Computed values

ordered In₀.₂₅Ga₀.₂₅Al₀.₅P₀.₂₅As₀.₇₅ (space group Amm2, No. 38) by MACE-MPA-0 (machine-learned potential) => V/N 24 Å^3/atom
fluorite-type CoSi2 (space group Fm-3m), (111) surface, 15.3 Å film by PBEsol => density of states N(E) averaged over approximately EF ± 0.2 eV 0.450 states/eV per atom
HfZrVSe₆ (hafnium zirconium vanadium selenide) (space group P3m1, No. 156), nanosheet, 1L by PBE+D3(BJ) => E_f -0.8 eV/atom
Ni-Fe compound Ni₃Fe, (111)-cut slab, ~8 Å thick, outermost Ni replaced by Pt by PBE => electron work function 5.3 eV
Cs2HF (space group R-3m), (11-20) surface, 8.6 Å film by HSE06@PBE => calculated bandgap 3.1 eV
MgGa₂O₄ (magnesium gallium oxide) (space group R3m, No. 160), neutral missing Mg atom (VMg) (4-fold site), supercell of 28 atoms by PBEsol => mean outward relaxation of the nearest neighbours around the defect 0.091 Å, displacement d_max of the most displaced host atom 0.108 Å
L12 NaPb₃, (111)-oriented surface, d_slab = 8.4 Å by PBEsol => density of states N(E) averaged over approximately EF ± 0.2 eV 0.320 states/eV per atom
Pd₂PtCo₃O₆ (palladium platinum cobalt oxide) (space group C2/m, No. 12), (100)-oriented surface, d_slab = 19.0 Å by optB88-vdW => electron work function 5.5 eV
cubic Ba₂YTaO₆, (110)-oriented surface, d_slab = 6.0 Å by PBE => avg. NN distance rNN 2.120 Å, vertical distance between the film's topmost and bottommost nuclei 5.135 Å, shortest interatomic contact 1.862 Å
Ge₂SiC (space group P3m1, No. 156), (112̄0)-oriented surface, d_slab = 5.2 Å by PBE (remark: doubtful) => density of states N(E) averaged over approximately EF ± 0.2 eV 0.180 states/eV per atom
SnSi2Ge3 (space group Cm), P substituting for Ge (site 6 of 6), 1 in 18 by r²SCAN (remark: doubtful) => substitution energy 0.6 eV
SiS₂, (110)-cut slab, roughly 10 angstroms thick by HSE06@PBE => calculated min. direct gap 3.603 eV
ordered In₀.₈Ga₀.₂P (space group R3m, No. 160), (112̄0)-oriented surface, d_slab = 6.1 Å by HSE06+D3(BJ)-ATM => calculated min. direct gap 1.489 eV [lab value: bulk In0.8Ga0.2P (alloy, F-43m): band gap 1.54 eV (single crystal, 300 K, direct, absorption)]
C15 Laves phase BaPd₂ (space group Fd3̄m, No. 227) by r²SCAN+rVV10 => density of states N(E) averaged over approximately EF ± 0.4 eV 0.235 states/eV per atom
YPbPS, (110)-cut slab, ≈12-Å-thick layer with the outermost Y substituted by Sc, indices in the ordered crystal's lattice basis by PBE => avg. NN distance rNN 2.744 Å, vertical height h between the lowest and highest atoms 8.836 Å, nearest-neighbor distance between a substituted site and the rest of the film 2.531 Å
MoGeSi (space group I4mm, No. 107), (110)-oriented surface, d_slab = 4.6 Å by PBE (remark: doubtful: it includes the strain energy of another functional's geometry) => surface energy γ 1.8 J m⁻²
TlGaSeTe (space group R3m, No. 160), nanosheet, 2-layer stack by r²SCAN+D3(BJ) => cleavage energy 0.4 J m⁻²
Ru₃HgC (ruthenium mercury carbide) (space group R3̄m, No. 166) by PBEsol => total magnetic moment per atom 0.0 Bohr magnetons per atom
alpha-Hf by PBEsol => density of states N(E) averaged over approximately EF ± 0.4 eV 0.886 states/eV per atom
Li5In4 (space group P-3m1), (11-20) surface, 7.1 Å film by r²SCAN => electron work function 4.0 eV
GaY₂N₃ (gallium yttrium nitride) (space group P3m1, No. 156), neutral Y on the Ga site (YGa) (site 2 of 2), supercell of 36 atoms by PW91 => calculated widest gap in the density of states around EF 1.006 eV, calculated E_gap (HOMO-LUMO) 1.006 eV
Ni-Sn-Bi compound Ni₃Sn₃Bi (space group Cm, No. 8) by PBEsol => V/N 18 Å^3/atom
face-centered cubic Rh by PBEsol => V/N 14 Å^3/atom [lab value: volume 13.75 Å³/atom (diffraction)]
HfSnO₄ (hafnium tin oxide) (space group P2₁/m, No. 11), (010)-oriented surface, d_slab = 5.2 Å by MACE-MPA-0 (machine-learned potential) => surface energy γ 1.5 J m⁻²